When FeCo2Ni (P4/mmm) is calculated with MACE-MPA-0 (machine-learned potential) (remark: without LO-TO splitting), the highest-frequency Γ mode without LO–TO splitting is 239 cm-1.

When Zr3Mo2N5 (R-3m) is calculated with PET-OMat-S (machine-learned potential) (remark: without LO-TO splitting), the highest-frequency Γ mode without LO–TO splitting is 546 cm-1.

When Zn3S2Se (Imm2) (-1% isotropic strain within the (010) plane) is calculated with revPBE, the total energy per atom referenced to zero strain is 1.224 meV atom⁻¹ and the mean biaxial stress (tension positive) is -1.104 GPa.

We ran GW (G0W0@PBE) on rock-salt NaBr and found that its computed lowest direct band-gap energy E_dir is 6.489 eV. In experiments on NaBr (Fm-3m), the optical gap is 6.7 eV (lowest absorption peak).

We ran EAM (force field) on Pd3Fe (C2/m) and found that its incompressibility is 195 GPa. Experiment gives Pd3Fe (atomically ordered cubic (Cu3Au type), Pm-3m) a bulk modulus of 188 GPa (single crystal, high-pressure single-crystal neutron diffraction).

When HfSi5N8 (I-4) is calculated with GGA-PBE (remark: doubtful: the cell is unstable against strain in DFT), the c11 is 249.4 GPa, the c12 is 264.9 GPa, the c13 is 174.7 GPa, the c33 is 264.8 GPa and the c44 is 118.4 GPa.

When Pb6ZnSe7 (R-3m) (+1.2% [0001] uniaxial strain) is calculated with PET-OMAD-S (machine-learned potential), the total energy per atom referenced to zero strain is 0.466 meV atom⁻¹ and the uniaxial normal stress (compression negative) is 0.488 GPa.

When zinc-blende ZnS (-2.4% isotropic strain within the (001) plane) is calculated with LDA, the effective mass of electrons is 0.17 m₀. As measured, unstrained ZnS (zincblende, F-43m) has an electron mass of 0.34 m_e (average mass at zone centre).

When GaP is calculated with HSE, the computed lowest direct band-gap energy E_dir is 2.351 eV. Measurements on it find a smallest direct gap of 2.74 eV (gap at the Γ point).

When Ba2ZrTiO6 (I4/mmm) is calculated with LAK, the computed VBM–CBM gap is 2.99 eV. Measurements on Ba2ZrTiO6 (alloy, Pm-3m) find a band gap of 3.3 eV (diffuse reflectance).

When B2PN (P-4m2) is calculated with HSE, the computed VBM–CBM gap is 1.49 eV.

When ordered Zr0.5Ti0.5O2 (I-4m2) (ε_biax = +2% in the (001) plane, all other strains zero) is calculated with PBEsol+D3(BJ)-ATM (remark: without LO-TO splitting), the highest-frequency Γ mode without LO–TO splitting is 609 cm-1. In the lab, unstrained Zr0.5Ti0.5O2 (alloy, Pbcn) shows a highest zone-centre phonon of 799 cm⁻¹ (Raman spectroscopy).

We ran GGA-PBE on a sheet of InI (+0.5% uniaxial strain in its plane, at right angles to a shortest lattice vector) and found that its ionisation energy is 4.88 eV.

When B4NAs3 (R3m) is calculated with GGA-PBEsol, the electronic density of states near the Fermi level (within about 0.2 eV) is 0.032 states/eV per atom.

We ran PBEsol+D3 on AgAlSeS (I2_12_12_1) (remark: doubtful: it includes the strain energy of another functional's geometry) and found that its E_f is -0.68 eV atom⁻¹.

When MgNiFe4O8 (R3m) is calculated with LDA+U (remark: not the ground state), the maximum site-projected spin moment is 4.195 μ_B.

We ran HSE06@PBE on a two-dimensional (2D) nanosheet of SnSe (both in-plane lattice constants changed by +1%) and found that its computed VBM–CBM gap is 1.19 eV.

When FeTaSe4 (P-6m2) (no spin) is calculated with rVV10, the computed VBM–CBM gap is 0.00 eV.

When SrCaFe2O6 (P4/mmm) is calculated with GGA-PBE, the net spin moment is 0.69 μ_B/atom.

When CsKCrF6 (F-43m) is calculated with LDA, the electronic density of states near the Fermi level (within about 0.2 eV) is 0.824 states/eV per atom and the DOS spin polarization near E_F is 100 %.

We ran LDA on Sn3MoS2Se6 (P3m1) and found that its electronic density of states near the Fermi level (within about 0.4 eV) is 0.426 states/eV per atom.

When a two-dimensional (2D) nanosheet of HgGeI4 is calculated with WC, the computed VBM–CBM gap is 0.99 eV.

We ran GGA-PBE on Fe3Si (Pm-3n) (remark: doubtful: it includes the strain energy of another functional's geometry) and found that its E_f is -0.26 eV atom⁻¹. In experiments on Fe3Si (Fm-3m), the formation enthalpy is -80.39 kJ/mol (298 K, calorimetry by Körber and Oelsen).

When HfZr2SiO8 (Pmmm) is calculated with MACE-MPA-0 (machine-learned potential), the Hill-averaged shear modulus G_H is 64.55 GPa, the polycrystalline Young's modulus (Hill) is 175.6 GPa, the Poisson's ratio from the Hill-averaged bulk and shear moduli is 0.360, the longitudinal wave speed c_L in a polycrystal is 7.016 km s⁻¹, the S-wave velocity of the polycrystalline material is 3.280 km s⁻¹ and the Debye temperature (elastic) is 481.3 K.